Computed values

We ran DFT (r2SCAN) on KTl2TaSe4 in I-42m and found that its average electron effective mass is 1.11 m₀.
When SiO2 in C2221 (+4.5% uniaxial strain along [001], other dimensions held) is calculated with DFT (PBEsol), the lowest zone-center optical phonon frequency (negative if imaginary) is 29.29 cm-1, the average electronic part of the relative permittivity is 2.181 and the polarization-averaged long-wavelength refractive index is 1.477. Experimentally, unstrained SiO2 (amorphous) has an electronic permittivity of 2.15 (high-frequency dielectric constant). Experimentally, unstrained SiO2 (phase not stated) has a refractive index of 1.55 (mean index).
When Ti4N in Pm-3m is calculated with DFT (r2SCAN), the N(E) within ~0.2 eV of EF is 0.923 states/eV per atom, the polarization-averaged intraband plasma energy is 3.518 eV and the bulk resistivity × MFP, directional mean is 11.27 10⁻¹⁶ Ω m².
We ran DFT (r2SCAN) on Ni7Hg in Fm-3m and found that its volume per atom is 12 Å³/atom.
We ran hybrid DFT (HSE06) on Pd3Ni3CuAu2In3 in P-1 and found that its enthalpy of formation is -0.3 eV per atom.
We ran hybrid DFT (HSE06) on BaGaAlSe4 in P4/nbm (+1.5% biaxial strain in the (001) plane, other dimensions held) and found that its average nearest-neighbor distance ⟨dNN⟩ is 2.556 angstrom, its minimum distance from Al to its nearest neighbors is 2.399 angstrom and its first-shell Al bond distance (max.) is 2.399 angstrom.
We ran TASK on 3R-MoSSe in R3m (at 4 GPa) and found that its calculated E_gap is 0.8 eV. In experiments on MoSSe (P3m1), the optical gap is 1.68 eV (film, 1 layer, photoluminescence).
When ScVO4 in Cmcm is calculated with DFT (PBEsol), the transverse elastic wave velocity in the polycrystal is 3.689 km/s and the Debye temperature ΘD from the average sound velocity is 520.3 K.
When K2AuAgS2 in C2/m is calculated with WC, the average electron effective mass is 0.35 m₀.
We ran AM05 on Pb4ZnCuO6 in C2/m (remark: doubtful: it includes the strain energy of another functional's geometry) and found that its enthalpy of formation is -0.9 eV per atom.
We ran DFT (PBEsol) on ordered Mg2Sn0.5Ge0.5 in P4/mmm and found that its calculated E_gap is 0.0 eV.
When Ti5W3 in Cmmm is calculated with DFT (PBEsol), the bulk modulus B0 is 180 GPa.
We ran DFT (r2SCAN) on Mg2CdZnTe4 in P-4m2 (at 3 GPa) and found that its lowest zone-center optical phonon frequency (negative if imaginary) is 29.31 cm-1, its average electronic part of the relative permittivity is 6.164 and its polarization-averaged long-wavelength refractive index is 2.483.
When HfVGe4 in C2/m is calculated with DFT (PBEsol), the N(E) within ~0.2 eV of EF is 0.512 states/eV per atom, the arithmetic mean of the Voigt and Reuss shear moduli is 87.30 GPa, the E_VRH is 213.8 GPa, the Poisson's ratio (Voigt–Reuss–Hill average) is 0.225, the aggregate compressional wave velocity VP is 5.221 km/s and the transverse elastic wave velocity in the polycrystal is 3.112 km/s.
We ran DFT (PBEsol) on Y3LuCo4 in Cm (at 2.5 GPa) and found that its volume per atom is 18 Å³/atom.
We ran DFT (r2SCAN) on Be2C3 in Pnnm (+2.4% uniaxial strain along [010]) (remark: without LO-TO splitting) and found that its maximum zone-center phonon frequency (no LO-TO splitting) is 1865 cm-1.